Computed values

GGA-PBEsol gives Ba2O9SrTi3 (Pm) (+2.4% biaxial strain in the (001) plane, other dimensions held) (remark: doubtful) a hole effective mass (harmonic mean over directions) of 1.221 mₑ. r2SCAN+rVV10 predicts that Ca2O6ScV (I4/m) (-1% biaxial strain in the (001) plane) has a volume per atom of 11 Å³/atom. GGA-PBEsol gives CNbTa (P3m1) a volume per atom of 14 Å³/atom. HSE06@PBE gives BN (Fmm2) (+2% uniaxial strain along [010]) a theoretical lowest direct band-gap energy E_dir of 5.925 eV. Experimentally, BN (hexagonal layered, P63/mmc) has a smallest direct gap of 6.36 eV (film, 300 K, photocurrent excitation spectroscopy). GGA-PBE gives Ga2AsBi (R3m) (on the lattice of Ga2AsSb) an average nearest-neighbor distance of 2.525 Å and a mean distance d_avg of the 4 nearest atoms from the Bi site of 2.678 Å. GGA-PBEsol gives AlCl6Cs2Na (Fm-3m) (remark: doubtful) a hole effective mass (harmonic mean over directions) of 1.607 mₑ. GGA-PBE predicts that MnSSeZn (Cm) has a formation enthalpy of -0.6 eV atom⁻¹. PET-OMat-S (machine-learned potential) gives Au2CuPt3Sn6 (P-3m1) a minimum optical phonon frequency ω_min at the Γ point (imaginary modes negative) of 28.78 1/cm. GGA-PBEsol gives AgCd4Ga2Ir (R3m) a mass per unit volume of 9.564 g/cm³, an average nearest-neighbor distance of 2.704 Å, a lattice parameter along the a axis of 4.333 Å, a lattice parameter c of 28.49 Å and a mean distance d_avg of the 14 nearest atoms from the Ga site of 3.179 Å. MACE-MPA-0 (machine-learned potential) gives ordered MgSn0.5Ge0.5O3 (R3) a bulk modulus of 157 GPa. LAK predicts that LiPtCu (Imma) has a DOS within ~0.2 eV of E_F of 0.343 states/eV per atom. GGA-PBE predicts that CdMg2Se3 (P-3m1) has a formation enthalpy of -1.0 eV atom⁻¹. HSE06@PBE gives ordered Hf0.5Zr0.5O2 (P-4m2) (at 4 GPa) a theoretical lowest direct band-gap energy E_dir of 6.374 eV. r²SCAN gives IrZr2 (I4/mcm) (+1% biaxial strain in the (001) plane, other dimensions held) an average nearest-neighbor distance of 2.824 Å, a minimum distance from Zr to its nearest neighbors of 2.824 Å and a d_max from Zr to its first coordination shell of 3.694 Å. GGA-PBE gives GeSi4C4Sn (R3m) (-0.8% biaxial strain in the (0001) plane) a volume per atom of 13 Å³/atom. RPBE gives AlBN2 (P-4m2) a total energy with respect to the Cm structure of 7.16 meV/atom. RPBE predicts that KS2Y (R-3m) (at 2 GPa) has a volume per atom of 26 Å³/atom. Experimentally, KS2Y (R-3m) at ambient pressure has a volume of 25.54 Å³/atom (293 K, diffraction). GGA-PBEsol gives ordered Cd0.25Zn0.75O (Pm) (+1% uniaxial strain along [010]) a strain energy per atom of 0.411 meV/atom and a uniaxial tensile stress (negative in compression) of 0.955 GPa. GGA-PBEsol gives Fe2MnPd4Pt5 (Pmm2) a volume per atom of 14 Å³/atom. RPBE predicts that Si2TaTi (Cmmm) (-3% biaxial strain in the (001) plane) has a DOS within ~0.2 eV of E_F of 0.534 states/eV per atom, a strain energy per atom of 16.82 meV/atom and a mean in-plane normal stress in the tension-positive convention of -5.876 GPa. GGA-PBEsol predicts that HgZnSSe (P3m1) has a volume per atom of 24 Å³/atom. GGA-PBE gives Co2Ir (P3m1) (-1% biaxial strain in the (0001) plane) a DOS within ~0.4 eV of E_F of 1.145 states/eV per atom, a maximum local spin moment of 1.704 μB, a strain energy per atom of 4.378 meV/atom and a mean in-plane normal stress in the tension-positive convention of -5.779 GPa. r²SCAN predicts that ordered InTe0.5S0.5 (Ima2) (+1% uniaxial strain along [100]) has a d_max from S to its first coordination shell of 2.501 Å and an average transverse strain of -0.272 %. GGA-PBEsol gives ClIn2Sb (Pmn21) (-1% uniaxial strain along [010]) a lattice parameter along the a axis of 4.526 Å, a unit cell dimension b of 9.154 Å, a lattice parameter c of 5.520 Å, a mass per unit volume of 5.617 g/cm³, an average nearest-neighbor distance of 2.701 Å and a minimum distance from In to its nearest neighbors of 2.596 Å.